DFT results

Compound & Symmetry & Case & Theory & Remark & Result & lab value \\
\hline
ordered InGa$_{0.5}$Al$_{0.5}$Se$_3$ & No. 146 & - & PBE+D3 & - & minimum optical phonon frequency ω$_{min}$ at the Γ point (imaginary modes negative) 47.17 1/cm & - \\
Bi$_2$SnTe$_4$ & - & atomically thin sheet & DFT-PBEsol & - & minimum optical phonon frequency ω$_{min}$ at the Γ point (imaginary modes negative) 25.23 1/cm & - \\
ordered Hf$_{0.25}$Zr$_{0.75}$O$_2$ & No. 38 & +2.25% uniaxial strain along [010] & rev-vdW-DF2 & - & computed direct band gap 4.108 eV & - \\
Zr$_2$MoC$_2$N & No. 156 & - & PET-OMAD-S (machine-learned potential) & - & minimum optical phonon frequency ω$_{min}$ at the Γ point (imaginary modes negative) 127.5 1/cm & - \\
Sn$_4$Pt & No. 68 & - & rev-vdW-DF2 & - & mean density of states in a window of roughly ±0.2 eV centred on E$_F$ 0.372 states/eV per atom & - \\
NiTmAs & No. 216 & - & WC & doubtful: the run may have ended in a false, metastable or unconverged electronic or spin state & net magnetization 0.60 μB per atom & - \\
InBi$_3$S$_3$Se$_3$ & No. 160 & +2% biaxial strain in the (001) plane & PBE+D3(BJ) & - & harmonic mean of the directional hole effective masses 0.672 m₀; strain energy per atom 5.683 meV atom⁻¹; mean in-plane stress σ$_∥$ (positive = tensile) 1.745 GPa & - \\
ordered GaP$_{0.75}$As$_{0.25}$ & No. 38 & +1.5% uniaxial strain along [100] & DFT (LDA) & - & strain energy per atom 1.808 meV atom⁻¹; uniaxial stress (tension positive) 1.996 GPa & - \\
Ca$_3$H$_2$I$_4$ & No. 139 & at 3 GPa & DFT-r2SCAN & - & computed E$_{gap}$ 2.47 eV & - \\
B3NP2 & P3m1 & -0.75% uniaxial strain along [11-20] & DFT-PBEsol & - & CBM effective mass 0.41 m₀ & - \\
NaBeAs & P63/mmc & started as P63/mmc & DFT-PBE & - & average volume per atom 19.1 Å3/atom & volume 18.85 Å³/atom (diffraction) \\
Rb2PtF6 & P-3m1 & +2.25% shear strain between [11-20] and [1-100] & DFT-r2SCAN & - & minimum optical phonon frequency ω$_{min}$ at the Γ point (imaginary modes negative) 75.77 1/cm; mean high-frequency relative permittivity 2.370; orientationally averaged refractive index in the long-wavelength limit 1.540 & unstrained Rb2PtF6 (P-3m1): refractive index 1.541 (single crystal, middle principal value) \\